First-principles data

Formula & Space group & measured & Functional & V/N [Å³ per atom] \\
\hline
triclinic Mg5B6O14 & P-1 & - & PBE0 & 9.8 \\
rhombohedral Mn2AlSbO6 & R3 & - & r²SCAN & 10.9 \\
CsBe2(BO3)F2 & R32 & volume = 13.58 Å³/atom (293 K, diffraction) & r²SCAN+rVV10 & 13.3 \\
LiGd2MnO6 & P21/c & - & PBE & 11.1 \\
BaAlSiH & P3m1 & - & PBE & 21.2 \\
trigonal K2Y3Te4 & P-3m1 & - & r²SCAN+rVV10 & 36.0 \\
ScCoSn & Imm2 & - & r²SCAN & 19.0 \\
monoclinic Ca2ZrO4 & P2_1/c & - & r²SCAN & 14.1 \\
monoclinic Si5As3H & C2/m & - & r²SCAN+rVV10 & 21.0 \\
orthorhombic CaZrO3 & Pnma & volume = 12.87 Å³/atom (diffraction) & HSE06 & 12.8 \\
tetragonal Rb2WCl6 & I4/mmm & Rb2WCl6 (Fm-3m): volume = 27.42 Å³/atom (293 K, diffraction) & HSEsol & 27.7 \\
CsMo3Se3 & P63/m & - & PBE & 27.1 \\